Simulation summary

With PET-MAD-S 1.6 (machine-learned potential), we obtain for Ga4Al3As7 (R3) (pressurized to 6 GPa) a volume of 21 Å³ per atom.
With DFT-PBEsol, we obtain for Y4SiPTeSe (Imma) (C2/m order with 50% unlike pairs) a volume of 24 Å³ per atom.
With DFT-PBEsol, we obtain for Mg2Zn3S2Te3 (R3m) a volume of 26 Å³ per atom.
Calculations on Nb3Si2 (P4/mbm) (-0.8% biaxial strain in the (100) plane) with DFT-r2SCAN yield a volume of 16 Å³ per atom.
Experiment gives ZnS (8-layer polytype, P63mc) a volume of 19.71 Å³/atom (diffraction). Calculations on 9R-zinc monosulfide (R3m) with Stillinger-Weber (force field) yield a volume of 20 Å³ per atom.
Calculations on CaO6Br2 (C2/c) with AM05 yield a volume of 15 Å³ per atom.
Calculations on scandium orthoniobate (ScNbO4) (I41/a) with DFT-PBEsol yield a volume of 11 Å³ per atom.
With vdW-DF3-opt1, we obtain for IrTi4Al5 (P4/mmm) a volume of 15 Å³ per atom.